Calculated properties

Formula & Symmetry & Theory & Volume [Å³ per atom] & observed \\
\hline
Ta₃MoC₄ & Pm3̄m, no. 221 & PET-MAD-S 1.6 (machine-learned potential) & 10.9 & - \\
NbPt₃ & I4/mmm, no. 139 & PBEsol & 15.3 & NbPt3 (P21/m): volume = 15.35 Å³/atom (diffraction) \\
chalcopyrite magnesium silicon phosphide & I4̄2d, no. 122 & LDA & 20.5 & volume = 20.65 Å³/atom (diffraction) \\
InGaS₃ & Cmc2₁, no. 36 & rev-vdW-DF2 & 22.5 & - \\